Simulation summary

Task: estimate the PBEsol result for KLiMn3Se6 (space group C2) (pressure: 12 GPa).
Answer: volume 17 A^3/atom

Q: What does PBEsol give for ordered In0.5Ga0.5As (space group P3m1)?
A: The volume is 25 A^3/atom.

Task: estimate the PBE result for GeSe2 (space group I-42d) (+1.5% uniaxial strain along [001]).
Answer: volume 29 A^3/atom

Q: What does PBE give for ordered Hf0.5Ti0.5Si2 (space group Amm2) (uniaxial strain ∥ [100]: +0.75%)?
A: The volume is 15 A^3/atom.

Task: estimate the PBE result for InSc4AlSb6 (space group Cm).
Answer: volume 35 A^3/atom

Task: estimate the EAM (force field) result for Zr3Co8Al (space group R3m) (uniaxial strain ∥ [0001]: -3.6%).
Answer: volume 14 A^3/atom

Task: estimate the PBEsol result for ordered HfVGe0.5Si0.5 (space group P4mm).
Answer: volume 16 A^3/atom

In the lab, Cs4Au6S5 (P31m) shows a volume of 32.04 Å³/atom (diffraction).
Q: What does r2SCAN give for Cs4Au6S5 (space group P31m)?
A: The volume is 33 A^3/atom.